{"compound": "1T-SnSe2", "system": "(0001) biaxial strain, ε = +1.5%", "method": "rev-vdW-DF2", "lowest optical phonon frequency at Γ (imaginary shown as negative) [cm⁻¹]": 121.9, "directionally averaged lattice thermal conductivity κL at 300 K [W/(m·K)]": 3.869, "phonon thermal conductivity perpendicular to the c-axis at 300 K [W/(m·K)]": 5.407, "phonon thermal conductivity along the c-axis at 300 K [W/(m·K)]": 0.793, "lattice thermal conductivity (κxx + κyy + κzz)/3 at 300 K with one isotope per element [W/(m·K)]": 3.920, "experiment": "unstrained SnSe2 (P-3m1): thermal conductivity = 6.9 W/(m K) (single crystal, in the basal plane, 300 K, laser flash), thermal conductivity = 0.9 W/(m K) (single crystal, along c, 300 K, laser flash)"}
{"compound": "Ba3Mg2Cu2As4", "space_group": "P-3m1", "method": "r2SCAN meta-GGA", "lowest optical phonon frequency at Γ (imaginary shown as negative) [cm⁻¹]": 47.53}
{"compound": "Ru4GeSi", "space_group": "P4/mmm", "system": "on the lattice of Pt4GeSi", "method": "r2SCAN meta-GGA", "ρ0 × λ (∥ c) [10⁻¹⁶ Ω m²]": 7.726}
{"compound": "Nb2PtAl3", "space_group": "P6_3/mmc", "method": "r2SCAN meta-GGA", "mass density [g/cm3]": 8.197, "mean NN distance [angstrom]": 2.624, "unit-cell parameter a [angstrom]": 5.200, "unit cell dimension c [angstrom]": 7.991, "Pt-site bond length averaged over the 6 nearest neighbours [angstrom]": 2.522}
{"compound": "BaPdSiGe2", "space_group": "I4mm", "system": "(100) biaxial strain, ε = +1%", "method": "MS0", "DOS within ~0.2 eV of EF [states/eV per atom]": 0.372, "energy relative to the unstrained structure [meV/atom]": 1.779, "⟨σ∥⟩ (tension positive) [GPa]": 1.363}
{"compound": "TaW4", "space_group": "R-3m", "system": "-1% biaxial strain in the (11-20) plane", "method": "r2SCAN meta-GGA", "remark": "without LO-TO splitting", "highest Γ-point phonon frequency [cm⁻¹]": 209}
{"compound": "Ta4W", "space_group": "R-3m", "method": "HSE06 hybrid DFT", "formation enthalpy [eV atom⁻¹]": -0.05}
{"compound": "Ba2CaLaSb2", "space_group": "P-4m2", "method": "GGA-PBEsol", "formation enthalpy [eV atom⁻¹]": -0.83}
{"compound": "BaCa3Zn4Ge4", "space_group": "C2/m", "system": "uniaxially strained by -1.6% along [001]", "method": "GGA-PBEsol", "lowest optical phonon frequency at Γ (imaginary shown as negative) [cm⁻¹]": 52.46}
{"compound": "GaVO4", "space_group": "P2/c", "method": "MACE-MPA-0 (machine-learned potential)", "remark": "without LO-TO splitting", "highest Γ-point phonon frequency [cm⁻¹]": 759}
{"compound": "LuDyO4", "space_group": "Cm", "method": "SevenNet-0 (machine-learned potential)", "remark": "doubtful: it relaxed to a cell whose proportions differ from the given one's by over 8%", "polycrystalline shear modulus in the Voigt-Reuss-Hill approximation [GPa]": 48.75, "Hill Young's modulus EH [GPa]": 129.9, "Poisson's ratio (Voigt–Reuss–Hill average)": 0.333, "polycrystalline longitudinal sound velocity [km/s]": 4.685, "vt (polycrystal) [km/s]": 2.346, "Debye temperature ΘD from the average sound velocity [K]": 337.2}
{"compound": "tetragonal GeO2", "system": "uniaxially strained by +1.6% along [001]", "method": "evGW@r²SCAN", "theoretical E_gap [eV]": 4.63, "experiment": "unstrained GeO2 (rutile, P42/mnm): band gap = 4.68 eV (10 K, optical absorption)"}